Simulation summary

## monoclinic Cu4BeZnGe2Se6Te2 (Pm), biaxially strained by +1.6% in the (001) plane, cell otherwise fixed
PET-OMat-S (machine-learned potential) results
E(ε) − E(0): 4.887 meV per atom
average of the two in-plane principal stresses (tension taken as positive): 2.054 GPa

## monoclinic Cs3RbSn4Bi4 (Cm)
r2SCAN results
smallest first-neighbour distance of rubidium: 3.811 Å
longest center-to-vertex distance in the Rb coordination polyhedron: 3.838 Å

## hexagonal TaAl2 (P6422), cell parameters taken from TaRu2
rev-vdW-DF2 results
density of electronic states g(E) within roughly 0.2 eV on either side of the Fermi level: 0.672 states/eV per atom

## orthorhombic Ta3W2Mo (Cmmm), (100) biaxial strain, ε = -1%
r2SCAN results
remark: doubtful
E(ε) − E(0): 2.994 meV per atom

## L21 MnNi2Sb, uniaxial [001] strain of -1%
LDA results
net magnetic moment μ: 1.01 μB per atom
observed: unstrained MnNi2Sb (L2_1, Fm-3m): saturation moment per atom = 0.88 μB

## oxammite (C2H10N2O5), at a pressure of 4 GPa
rVV10 results
mean atomic volume: 7.2 Å^3/atom
observed: C2H10N2O5 (P21212) at ambient pressure: volume = 8.27 Å³/atom (diffraction)

## rhombohedral Rb2K2ZnP2 (R-3m)
M06-2X results
theoretical band gap: 2.94 eV

## orthorhombic CaSn2Te3 (Immm)
PBEsol results
ΘD (elastic): 219.6 K